According to WC, the (100) TiWO$_4$ surface (space group I$\bar{4}$m2) (thickness t = 5.8 Å) (remark: doubtful: it includes the strain energy of another functional's geometry) has a surface energy γ of 1.59 J/m^2.
At the r2SCAN level, the (001) B19 IrW surface (space group Pmma) (thickness t = 19.4 Å) shows an E$_{vac}$ − E$_F$ of 5.12 eV.
At the PBE+D3 level, Ga$_2$Al$_7$P$_3$As$_6$ (space group Cm) (remark: doubtful) shows an average electron effective mass of 0.32 m_0.
At the r2SCAN level, K3NbSe4 (space group R3c) shows a cell volume per atom of 32.6 Å^3/atom.
According to PET-MAD-S 1.6 (machine-learned potential), the (100) Hg$_4$CdSe$_5$ surface (space group I$\bar{4}$m2) (thickness t = 4.4 Å) has a surface energy γ of 0.20 J/m^2.
At the SevenNet-0 (machine-learned potential) level, CdZn$_3$Te$_4$ (space group P$\bar{4}$3m) shows a cell volume per atom of 31.1 Å^3/atom.
According to PBE, N substituting for O (site 1 of 3) in PbTiO3 (space group Pmm2) (under +0.75% of biaxial strain in the (100) plane, 1 in 18) (remark: doubtful: it includes the strain energy of another functional's geometry) has a substitution energy E$_{sub}$ of 4.98 eV.
At the LDA level, a two-dimensional (2D) nanosheet of HfS$_3$ (hafnium trisulfide) (space group P2$_1$/m) (2-layer slab) shows an ionization potential of 5.89 eV.
At the PBEsol level, Co at the Ca position ($\mathrm{Co_{Ca}}$) (4-fold site) in orthorhombic dicalcium silicide (site fraction 1/16) (remark: doubtful: the moment doesn't fit the electron count, so bands are partly filled on this k-mesh) shows a total spin magnetic moment of the cell of 2.852 μB and a largest on-site spin moment of 1.603 μB.
At the PBE level, GaInP$_2$ (space group Cm) shows a mean Ga–neighbor distance (4 nearest neighbors) of 2.407 Å.
At the PBE+U level, Ni2SiO4 (space group Fd-3m) shows a largest on-site spin moment of 1.737 μB. When Ni2SiO4 (Pnma) is measured, the ordered moment is 2.03 μB (for Ni, 2 K, neutron powder diffraction).
According to PBEsol, a neutral vacancy on the Cd sublattice ($\mathrm{V_{Cd}}$) (next to 4 Se) in Cd$_2$SeS (space group P$\bar{4}$m2) (calculated in a cell of 24 atoms) (remark: doubtful) has a total spin magnetic moment of the cell of 0.290 μB and a largest on-site spin moment of 0.034 μB.
At the PBE level, the (010) surface of TiO2 (space group Pnma) (7.5 Å film) shows an ionization potential of 7.71 eV. As measured, TiO2 (phase not stated) has an ionisation energy of 7.3 eV.
At the PBEsol level, Si$_4$Ge$_3$Sn (space group P3m1) shows a DOS within ~0.4 eV of E$_F$ of 0.111 states/eV per atom.
According to r2SCAN, Nb substituting for Mo in a sheet of WMoO4 (1 in 6) has an E$_{vac}$ − E$_F$ of 6.85 eV.
According to optB88-vdW, AlInSb$_2$ (space group P3m1) has a cell volume per atom of 33.4 Å^3/atom.
At the r2SCAN level, the (110) surface plane of CaV$_2$O$_6$ (calcium metavanadate) (space group C2/m) (thickness t = 13.8 Å) shows an electron affinity of 4.85 eV.
According to r2SCAN, a sheet of HfTiS4 (space group C2/c) (2 layers) has an electron affinity of 5.62 eV.
At the r²SCAN+rVV10 level, ZrGeO4 (space group I-4m2) shows a calculated minimum vertical band gap of 3.662 eV.
At the PBEsol level, Hg substituting for Al (site 2 of 2) in D022 TiAl3 (space group I4/mmm) (1 in 27) shows a substitution energy E$_{sub}$ of 0.80 eV.
According to PBE, a neutral vacancy on the Te sublattice ($\mathrm{V_{Te}}$) (6-fold site) in a sheet of LaTe$_3$ (lanthanum tritelluride) (calculated in a cell of 32 atoms) has a thickness d from the bottommost to the topmost atom of 9.618 Å, a mean outward displacement of first-shell atoms from the defect site of 0.040 Å and a greatest distance moved by any host atom of 0.076 Å.
At the PBE level, Ga$_3$Al$_5$PAs$_7$ (space group Cm) shows an E$_{form}$ of -0.44 eV/atom.
According to HSE06@PBE, the (010) Al$_4$As$_3$Sb surface (space group Cm) (thickness t = 4.1 Å) has a calculated band gap E$_g$ of 2.51 eV.
At the revPBE level, a two-dimensional (2D) nanosheet of TiSSe (space group P3m1) (3-layer slab) shows a DOS within ~0.2 eV of E$_F$ of 0.231 states/eV per atom.
According to CHGNet 0.3.0 (machine-learned potential), FeSb (iron monoantimonide) (space group P6$_3$/mmc) has a cell volume per atom of 17.7 Å^3/atom.
According to PBEsol, S at the C position ($\mathrm{S_{C}}$) in Nb$_2$C (diniobium carbide) (space group P$\bar{3}$m1) (dopant: S, 11.1%) has a DOS within ~0.4 eV of E$_F$ of 0.499 states/eV per atom.
At the RPBE level, the (100) surface of ε-Ti2N (space group P42/mnm) (12.4 Å film) shows an E$_{vac}$ − E$_F$ of 3.18 eV.
At the PBEsol level, a two-dimensional (2D) nanosheet of r-boron nitride (space group R3m) (1 ML) shows an electron affinity of 1.33 eV. Measurements on BN (cubic, F-43m) find an electron affinity of -0.3 eV.
At the PBE+D3 level, the (100) AlIn$_2$As$_2$Sb surface (space group Imm2) (thickness t = 4.4 Å) (remark: doubtful: it includes the strain energy of another functional's geometry) shows a surface energy γ of 0.53 J/m^2.
At the MACE-MPA-0 (machine-learned potential) level, tetragonal SrHfO3 (space group I4/mcm) shows a cell volume per atom of 13.9 Å^3/atom.
At the PBE+D3 level, SnSSe (space group C2/m) (remark: doubtful: it includes the strain energy of another functional's geometry) shows an E$_{form}$ of -0.41 eV/atom.
At the PBEsol level, ZnSnSi$_2$O$_6$ (space group C2/c) shows a calculated band gap E$_g$ of 3.16 eV.